In the lab, GaF3 (R-3c) shows a volume of 11.77 Å³/atom (293 K, diffraction). α-GaF3 was studied in AM05, where its V/N equals 12.3 Å3/atom.

Li3Al2 [R-3m] was studied in AM05, where its V/N equals 15.9 Å3/atom.